DFT results

According to r2SCAN, the Ta-Co compound TaCo [R-3m, #166] has a magnetic moment of 0.09 μB/atom. At the r2SCAN+rVV10 level, Cu3GaS4 [I-42m] shows a formation energy per atom of -0.51 eV atom⁻¹. According to the RPA on the volume (on r2SCAN's orbitals), Sc$_{3}$SnB (scandium tin boride) [Pm-3m, #221] has a RPA equilibrium volume of 19.84 Å³ per atom. Experiment gives it a volume of 19.10 Å³/atom (diffraction). According to a calculation of effective masses (r2SCAN on HSE06's structure, without spin-orbit coupling), HfZr$_{2}$N$_{4}$ (hafnium zirconium nitride) [Pnma, #62] has a minimum directional electron effective mass of 0.71 m0, a maximum directional electron effective mass of 6.51 m0, a m*$_{DOS}$,e of 3.66 m0, a CB to CB+1 separation ΔE at the CBM k-point of 0.13 eV, a closest approach in energy of the next band to the lowest conduction band in the vicinity of the CBM of 0.00 eV and an energy of the lowest opposite-spin conduction state above the conduction band minimum of 0.00 eV. According to r2SCAN, the (001) surface of TiWNi6 [Pmm2] (remark: on the first side of (001), next to Ni and Ti) has a r2SCAN activation energy for dissociation of adsorbed H$_{2}$O of 0.42 eV and a transition-state energy E$_{TS}$ for dissociative adsorption of H$_{2}$O (r²SCAN) of -0.141 eV. According to a hydrogen-like model (on r2SCAN+rVV10's band mass), the point defect Na$_{i}$ in ordered Sn$_{0.125}$Ge$_{0.875}$Te [R3m, #160] (remark: a hydrogen-like estimate) has a donor ionisation energy (E$_{C}$ − E$_{D}$) of 0.00 eV and a deepest defect level measured from the nearest band edge of 0.00 eV. According to r2SCAN+rVV10, CuBe2GaTe4 [I-4] has a volume of 24.5 Å³ per atom. According to HSEsol, the La-Au-Bi compound La$_{3}$Au$_{3}$Bi$_{4}$ [I-43d, #220] has a volume of 26.9 Å³ per atom.